Computed values

When VPd3 (Fmmm, no. 69) is calculated with optB86b-vdW, the magnetic moment is 0.12 μB/atom.
When ZrPtCoAl (F-43m, no. 216) is calculated with r2SCAN (remark: not the ground state), the magnetic moment is 0.49 μB/atom.
We ran r²SCAN+SOC on MnPd2In (Fm-3m, no. 225) (+1.5% equibiaxial strain in (001), other strain components zero) and found that its magnetic moment is 1.12 μB/atom.
We ran HISS on neodymium oxyfluoride (NdOF) (P4/nmm, no. 129) and found that its magnetic moment is 1.00 μB/atom.
We ran BEEF-vdW on Fe3PbGe2 (P-6m2, no. 187) and found that its magnetic moment is 1.11 μB/atom.
We ran r²SCAN+SOC on VRuIrGa (F-43m, no. 216) and found that its magnetic moment is 0.25 μB/atom.
When IrNi5 (Cmmm) (-1.5% biaxial strain in the (010) plane) is calculated with r2SCAN, the magnetic moment is 0.77 μB/atom.
When CuCo5 (P-62m, no. 189) is calculated with PBEsol, the magnetic moment is 1.33 μB/atom.
We ran r2SCAN on manganese aluminum (MnAl) (Pm-3m, no. 221) ((111) biaxial strain, ε = +2%) and found that its magnetic moment is 1.68 μB/atom.
When L12 CrPt3 (Pm-3m) is calculated with r2SCAN, the magnetic moment is 0.75 μB/atom. As measured, it has a saturation moment per atom of 0.63 μB (spontaneous magnetization).
We ran LDA on Co4Rh (I4/m, no. 87) and found that its magnetic moment is 1.46 μB/atom.
When Co4AgRuAl4 (P2/m) is calculated with r2SCAN, the magnetic moment is 0.72 μB/atom.
When Mn2VO4 (C2/m) is calculated with HSE06 (remark: not the ground state), the magnetic moment is 1.57 μB/atom.
We ran PBEsol+SOC on Sr2CuI6 (C2/m, no. 12) and found that its magnetic moment is 0.05 μB/atom.
We ran HSE06 on Ba2V2Se2OF2 (I4/mmm, no. 139) (+1.5% [100] uniaxial strain) (remark: not the ground state) and found that its magnetic moment is 0.67 μB/atom.
When NbVRh4Sn2 (Cmmm, no. 65) is calculated with AM05 (remark: not the ground state), the magnetic moment is 0.22 μB/atom.
When MnPtNi4 (Cmmm, no. 65) is calculated with WC, the magnetic moment is 1.01 μB/atom.
We ran r²SCAN+rVV10 on CuC2N2S2 (C2/m) and found that its magnetic moment is 0.14 μB/atom.
When MnBi2O6 (P-31m, no. 162) is calculated with rMS-RPBEl (remark: not the ground state), the magnetic moment is 0.31 μB/atom.
When Ag3PdNi (P2/m) (at 8 GPa) is calculated with HSE12 (remark: doubtful: the cell isn't fully relaxed), the magnetic moment is 0.20 μB/atom.
We ran optB86b-vdW on Fe3NiB2 (Fmm2) and found that its magnetic moment is 1.02 μB/atom.
We ran rVV10 on WV2S5Te (Cm, no. 8) (keeping the WMo2S5Te lattice) and found that its magnetic moment is 0.12 μB/atom.
We ran TM on VSeCl (C2/m) (on the lattice of VSCl) and found that its magnetic moment is 0.14 μB/atom.
When CeAu2Cd (Fm-3m, no. 225) is calculated with WC, the magnetic moment is 0.14 μB/atom.